Computed values

Task: estimate the DFT-PBE result for Al₂GaP₂As [No. 156].
Answer: calculated band gap Eg 1.48 eV

Task: estimate the DFT-PBEsol result for cuprous chromite [No. 12] ((001) in-plane biaxial strain of +0.5%).
Answer: CBM effective mass 0.89 m₀

Task: estimate the DFT-PBE result for Nb₃HfSe₅O₃ [No. 25] (remark: doubtful: it includes the strain energy of another functional's geometry).
Answer: E_f -1.44 eV/atom

Q: What does revPBE give for TlBiSe2 [R-3m] (+1% biaxial strain in the (0001) plane)?
A: The volume is 32.3 A^3/atom.

Q: What does DFT-PBE give for marcasite-type OsP2 [Pnnm] (+1.6% uniaxial strain along [010])?
A: The cell parameter a is 5.105 Å, the b is 6.032 Å, the c-axis lattice parameter is 2.947 Å, the theoretical density is 9.230 g/cc, the average nearest-neighbor distance ⟨dNN⟩ is 2.305 Å and the minimum first-shell distance around Os is 2.387 Å.
In the lab, OsP2 (Pnnm) shows a = 5.084, b = 5.874, c = 2.904 Å (single crystal, 120 K, single-crystal X-ray diffraction, on the paper's own axes). In the lab, unstrained OsP2 (Pnnm) shows a density of 9.531 g/cm³ (300 K).

Task: estimate the DFT-PBE result for Co₂PdRuGe₄ [No. 6].
Answer: volume 14.6 A^3/atom

Task: estimate the DFT (LDA) result for zinc telluride [No. 216] ((001) in-plane biaxial strain of +1.2%).
Answer: hole conductivity effective mass (directional harmonic mean) 0.177 m₀, strain energy 1.695 meV/atom and average of the two in-plane principal stresses (tension taken as positive) 0.850 GPa
As measured, unstrained ZnTe (zinc blende, F-43m) has a hole mass of 0.6 m_e (single value).

Q: What does DFT-PBEsol give for Ga4NAs3 [Cmmm] (at 12 GPa)?
A: The density of electronic states g(E) within roughly 0.2 eV on either side of the Fermi level is 0.334 states/eV per atom.

Task: estimate the DFT-PBEsol result for ordered InGa₀.₅Al₀.₅O₃ [No. 146].
Answer: static dielectric constant κ 13.2

Task: estimate the DFT-PBEsol result for Co₈PtFe₂Mn [No. 25].
Answer: net magnetic moment μ 1.51 μB per atom

Q: What does EAM (force field) give for L10 NiFe [P4/mmm] (+1% biaxial strain in the (001) plane) (remark: without LO-TO splitting)?
A: The highest phonon wavenumber at q = 0 (without LO–TO splitting) is 518 cm^-1.

Task: estimate the DFT-PBE result for ordered Sn₀.₅Si₂.₅C [No. 8] ((001) in-plane biaxial strain of +1.5%).
Answer: density of electronic states g(E) within roughly 0.2 eV on either side of the Fermi level 0.085 states/eV per atom, strain energy 4.788 meV/atom and average of the two in-plane principal stresses (tension taken as positive) 3.146 GPa

Task: estimate the DFT-PBEsol result for ordered In₀.₈Al₀.₂P [No. 44] (at a pressure of 2 GPa).
Answer: CBM effective mass 0.09 m₀

Task: estimate the DFT-r2SCAN result for an ultrathin sheet of germanium monoxide.
Answer: hole conductivity effective mass (directional harmonic mean) 2.369 m₀

Task: estimate the PBE+U result for Pb₃Gd₁₄P₁₂ [No. 146].
Answer: cell parameter a 12.54 Å and c-axis lattice parameter 15.55 Å

Q: What does DFT-r2SCAN give for Nb₃Hf₂N₅ [No. 166] (at a pressure of 20 GPa)?
A: The volume strain εV is -5.709 %.

Task: estimate the DFT-r2SCAN result for VTi₃B₄ [No. 6] ((001) in-plane biaxial strain of +3%, no out-of-plane cell relaxation).
Answer: density of electronic states g(E) within roughly 0.2 eV on either side of the Fermi level 0.505 states/eV per atom

Task: estimate the SevenNet-l3i5 (machine-learned potential) result for Li2NbBiO6 [R3].
Answer: lowest zone-center optical phonon frequency (negative if imaginary) 107.0 cm^-1

Q: What does DFT-PBE give for Ga₃ScO₆ [No. 146]?
A: The theoretical density is 5.496 g/cc, the average nearest-neighbor distance ⟨dNN⟩ is 1.967 Å, the cell parameter a is 5.142 Å, the c-axis lattice parameter is 13.86 Å and the mean distance between the gallium site and the 6 closest atoms is 2.041 Å.

Q: What does PBE0@PBE give for ordered Ge₀.₃Si₀.₇ [No. 8] ((100) in-plane biaxial strain of -2%)?
A: The calculated lowest direct bandgap is 2.019 eV.

Q: What does DFT-PBE give for an ultrathin sheet of tin disulfide (+1% uniaxial strain along the shortest lattice vector)?
A: The electron affinity (EA) is 5.33 eV.

Q: What does PET-OMat-S (machine-learned potential) give for InNiCuAg [No. 216]?
A: The single-crystal elastic constant C11 is 106.4 GPa, the single-crystal elastic constant C12 is 115.4 GPa and the single-crystal elastic constant C44 is 44.08 GPa.

Task: estimate the HSE06@PBE result for InB₅N₆ [No. 155].
Answer: calculated lowest direct bandgap 4.593 eV

Task: estimate the DFT-PBE result for HfTaSiGe [Pmmm].
Answer: volume 17.3 A^3/atom